DFT results

Within r2SCAN+rVV10, CuTe2Cl (P2_1/c) is found to have a volume of 27 Å3/atom. In experiments on it, the volume is 27.39 Å³/atom (diffraction).